Computed values

In experiments on YbPO4 (I41/amd), the volume is 11.52 Å³/atom (diffraction).
Q: What does GGA-PBEsol give for tetragonal YbPO₄ in #141?
A: The cell volume per atom is 11.6 Å³/atom.

When AlNa3F6 (P21/c) is measured, the formation enthalpy is -792.76 kcal/mol (cryolite, powder, 298.15 K, HCl solution calorimetry).
Task: estimate the RPBE result for monoclinic AlNa₃F₆ in #14.
Answer: E_f -3.03 eV atom⁻¹

Task: estimate the r²SCAN result for CoP2 in P21/c.
Answer: E_f -0.51 eV atom⁻¹

Experimentally, SnS (Pnma) has a refractive index of 3.6 (single crystal, doped, infrared reflectivity).
Task: estimate the GGA-PBEsol result for α-SnS (remark: of the electrons alone, at long wavelengths).
Answer: optical refractive index 4.28 and birefringence 0.406

Experimentally, BaZrO3 (Pm-3m) has a volume of 14.73 Å³/atom (diffraction).
Task: estimate the PET-OMATPES (a learned potential that was trained on r2SCAN), at its own relaxed structure and not DFT's result for cubic BaZrO3 in Pm-3m.
Answer: cell volume per atom 14.9 Å³/atom

Measurements on PdZr (Cm) find a formation enthalpy of -122.6 kJ/mol (high-temperature mixing calorimetry at 1400 K).
Task: estimate the r2SCAN-L result for CrB-type PdZr.
Answer: E_f -0.62 eV atom⁻¹

Q: What does r2SCAN+D3 give for A15-type V₃Ge?
A: The m_spin(V) is 0.13 Bohr magnetons.

Q: What does optB88-vdW give for monoclinic V₂CaO₆ in #12?
A: The cell volume per atom is 13.9 Å³/atom.

In experiments on SnCs2I6 (Fm-3m), a = 11.653 Å (powder, diffraction).
Task: estimate the GGA-PBEsol result for vacancy-ordered double perovskite SnCs₂I₆.
Answer: unit-cell parameter a 11.555 Å

Q: What does r²SCAN give for monoclinic ICl in #14?
A: The cohesion energy is 1.48 eV atom⁻¹.

As measured, FeLuO3 (Pnma) has an optical gap of 2.06 eV (orthorhombic perovskite, powder, direct-transition Tauc fit, UV-vis absorbance).
Q: What does LC-ωPBE give for orthorhombic FeLuO₃ in #62 (on the r2SCAN+U structure)?
A: The calculated E_g^dir is 8.96 eV.

Q: What does HSE give for tetragonal ZnSb₂O₆ in #136?
A: The E_f is -1.45 eV atom⁻¹.

In the lab, AlYO3 (Pnma) shows a refractive index of 1.938 (at 589 nm) and a size of the birefringence of 0.017 (single crystal, at 589 nm).
Q: What does B3LYP give for YAP (AlYO₃) (remark: of the electrons alone, at long wavelengths)?
A: The optical refractive index is 1.92 and the birefringence is 0.0265.

In the lab, CsI (Pm-3m) shows a formation enthalpy of -348 kJ/mol, or -1.8 eV/atom (298 K).
Q: What does revPBE+D3 give for CsCl-type CsI in Pm-3m?
A: The E_f is -1.57 eV atom⁻¹.

Q: What does HSE06+D3 give for ZnB12O14(OH)10 in P21/c?
A: The calculated E_g^dir is 7.94 eV.

Q: What does r2SCANh give for half-Heusler FeNbSb?
A: The m_spin(Nb) is 0.00 Bohr magnetons and the m_spin(Fe) is 0.00 Bohr magnetons.

Experimentally, Cr2CdSe4 (Fd-3m) has an electronic permittivity of 11 (spinel, 295 K).
Task: estimate the GGA-PBE result for Cr₂CdSe₄ spinel.
Answer: high-frequency dielectric constant 12.6

Experiment gives ZnGa2O4 (Fd-3m) a Young's modulus of 227 GPa (polycrystal).
Q: What does RPBE give for spinel ZnGa2O4 in Fd-3m?
A: The G_iso is 73.8 GPa, the polycrystalline elastic modulus E is 191 GPa, the Poisson's ratio (polycrystalline average) is 0.295, the C11 is 216 GPa, the C12 is 125 GPa and the C13 is 125 GPa.

Experiment gives Ni5La (P6/mmm) a formation enthalpy of -159 kJ/mol (298 K, aluminium solution calorimetry).
Q: What does HSE give for CaCu5-type Ni₅La in #191?
A: The E_f is -0.28 eV atom⁻¹.

Task: estimate the AM05 result for MnP-type NiSi.
Answer: C33 250 GPa, C44 122 GPa and C66 146 GPa

Task: estimate the PET-OMATPES (a learned potential that was trained on r2SCAN), at its own relaxed structure and not DFT's result for Ni3Sn-type Al₃La.
Answer: cell volume per atom 22.5 Å³/atom

Q: What does G0W0@r2SCAN give for orthorhombic Cs₂Sb in #62 (on the r2SCAN+rVV10 structure)?
A: The calculated bandgap energy is 1.21 eV.

In the lab, BAs (F-43m) shows a bulk modulus of 148 GPa (zinc blende).
Q: What does PET-MAD, Reuss's bound at 300 K, on a structure that the potential relaxed and DFT didn't give for cubic BAs?
A: The bulk modulus B_0 is 124 GPa.

Task: estimate the r2SCAN0 result for C15 LuFe2 in Fd-3m.
Answer: E_f 0.03 eV atom⁻¹

In experiments on CaGeO3 (Pnma), the bulk modulus is 198 GPa (perovskite).
Task: estimate the r2SCAN0 result for CaGeO₃ perovskite in #62.
Answer: bulk modulus B_0 222 GPa

Task: estimate the vdW-DF-cx result for B2 AlSc.
Answer: cell volume per atom 18.9 Å³/atom

Experimentally, GeS2 (P21/c) has a = 6.695, b = 16.037, c = 11.423 Å (monoclinic layered, single crystal, 300 K, single-crystal X-ray diffraction, on the paper's own axes).
Task: estimate the B3LYP result for beta-GeS₂ (remark: it relaxed far from the starting structure).
Answer: unit-cell parameter a 6.955 Å, length of lattice vector b 16.895 Å, unit-cell edge length c 21.074 Å and beta 90.93 °

Measurements on Be2B (Fm-3m) find a volume of 8.49 Å³/atom (diffraction).
Task: estimate the revPBE+D3 result for antifluorite Be₂B.
Answer: cell volume per atom 7.4 Å³/atom

In the lab, LaCuOSe (P4/nmm) shows a = 4.067, c = 8.797 Å (powder, X-ray diffraction).
Task: estimate the HSE result for LaCuOSe in P4/nmm.
Answer: unit-cell parameter a 4.058 Å and unit-cell edge length c 8.855 Å

Task: estimate the r²SCAN result for hexagonal W₅B₂₁ in #176 (remark: in the model cell's axes, which needn't be the real crystal's).
Answer: C11 641 GPa, C12 110 GPa, C13 147 GPa, C33 558 GPa, C44 271 GPa and C66 266 GPa

Task: estimate the B3LYP result for rock-salt VN in Fm-3m.
Answer: calculated E_g^dir 1.89 eV

Task: estimate the RPBE result for α-CaSiN₂.
Answer: E_f -1.03 eV atom⁻¹